Calculated properties

[DFT (LDA)] Si2GeSn (P-4m2), neutral Sn vacancy, 32-atom cell: calculated energy separation between the highest filled and lowest empty states = 0.000 eV
[DFT-PBE] CaGa2P2 (P6_3/mmc): unit-cell parameter a = 3.868 Å, unit cell dimension c = 16.52 Å, crystallographic density Dx = 3.746 g/cm³, nearest-neighbor distance averaged over all atoms = 2.544 Å, closest atom–atom distance = 2.448 Å; vs observed: a = 3.824, c = 16.393 Å (hexagonal, single crystal, 200 K), density 3.853 g/cm³ (hexagonal, single crystal, 200 K, X-ray density)
[DFT-PBEsol] TiTaO4(110) surface (I4_1md), 4.7 Å thick film: nearest-neighbor distance averaged over all atoms = 1.890 Å, distance between the top and bottom atomic planes of the slab = 4.593 Å, closest atom–atom distance = 1.875 Å
[PBEsol+D3] MgGeP2 (I-42d): highest zone-center phonon frequency of the computed cell = 396.7 cm⁻¹
[DFT-r2SCAN] Au5Sn (R32), neutral Sn vacancy, 24-atom cell: avg. 1NN radial relaxation around the defect (+ outward, − inward) = -0.077 Å, max. displacement of host atoms = 0.102 Å
[DFT-PBEsol] tetragonal CsO2 (I4/mmm): unit-cell parameter a = 4.323 Å, unit cell dimension c = 7.143 Å, crystallographic density Dx = 4.102 g/cm³, nearest-neighbor distance averaged over all atoms = 1.860 Å, closest atom–atom distance = 1.339 Å; vs observed: a = 6.293 Å (tetragonal), density 3.77 g/cm³ (C11a)
[DFT (LDA)] ordered MoS1.5Se0.5 (P-3m1), phosphorus incorporated on the sulfur sublattice (PS) (site 1 of 3), 1 of 18 replaced (remark: doubtful: it includes the strain energy of another functional's geometry): substitutional energy = 1.83 eV
[DFT (LDA)] Pt2Se3Te (P3m1), sheet, 2 layers (remark: doubtful): work function = 5.08 eV
[MS2] SnGe2N4 (Pm), neutral germanium vacancy defect (VGe) (site 4 of 4), vs. pure elements, 28 atoms/cell (remark: doubtful: it includes the strain energy of another functional's geometry): formation energy = 7.63 eV
[DFT-PBE] PtNiGeSi(100) surface (Pmn2_1), 5.3 Å thick film (remark: doubtful: it includes the strain energy of another functional's geometry): surface energy per unit area = 1.43 J/m2
[CHGNet 0.3.0 (machine-learned potential)] Ga2AlSbAs2(010) surface (Imm2), 12.5 Å thick film: surface energy per unit area = 0.27 J/m2
[MACE-MPA-0 (machine-learned potential)] ordered CdS0.5Se0.5(11-20) surface (P3m1), 10.5 Å thick film: surface energy per unit area = 0.24 J/m2
[DFT-PBEsol] Ge3Sn (P21/m), (010) surface, 4.1 Å film, hydrogen-capped: VBM depth below vacuum = 5.34 eV
[DFT-PBEsol] rhombohedral BaTiO3, neutral titanium vacancy defect (VTi), biaxially strained by -1.6% in the (0001) plane, cell of 35 atoms: net spin magnetization integrated over the cell = 4 Bohr magnetons, maximum local spin moment = 0.402 Bohr magnetons
[DFT (LDA)] ZrSn3Si4S2O14 (Pm): harmonic mean of the directional hole effective masses = 1.071 mₑ, ΔH_mix relative to Zr2Si2SO7 (Cm) and Sn2Si2SO7 (Cm) = -16.16 meV/atom
[DFT (LDA)] Mo3Se2STe3, two-dimensional crystal (remark: doubtful): conduction band minimum below the vacuum level = 3.58 eV
[vdW-DF] NbS2 (P-3m1): calculated bandgap energy = 0.00 eV; vs observed: NbS2 (P63/mmc): band gap 0 eV (a metal, no gap)
[DFT-PBE] Ga3As2Sb (Imm2), (010) surface, 6.3 Å film: nearest-neighbor distance averaged over all atoms = 2.531 Å, distance between the top and bottom atomic planes of the slab = 4.639 Å, closest atom–atom distance = 2.497 Å
[PET-OMat-S (machine-learned potential)] β-Sn-type InSb(100) surface, 14.9 Å thick film: surface energy per unit area = 0.27 J/m2
[revPBE] WGeSi(100) surface (C2/m), 8.3 Å thick film: near-Fermi-level density of states (DOS, window half-width ≈ 0.2 eV) = 0.531 states/eV per atom
[DFT-PBEsol] Fe3NiB4 (Pm): unit-cell parameter a = 3.952 Å, lattice parameter b = 2.947 Å, unit cell dimension c = 5.295 Å, angle between the a and c axes of the conventional cell = 90.68 degrees
[HSE06@PBE] GaAlN2 (P3m1): calculated bandgap energy = 4.11 eV
[DFT-PBE] Y3Sc2In3N8 (Pm), zirconium incorporated on the scandium sublattice (ZrSc) (site 2 of 2), 1 of 4 replaced: unit-cell parameter a = 6.461 Å, lattice parameter b = 3.722 Å, unit cell dimension c = 11.01 Å, mean distance between the dopant and its 4 nearest neighbours = 2.135 Å, per-atom volume change ΔV/V0 = 0.759 %
[MACE-MPA-0 (machine-learned potential)] CeNi2Ge2 (I4/mmm): atomic volume = 16.7 Å³ per atom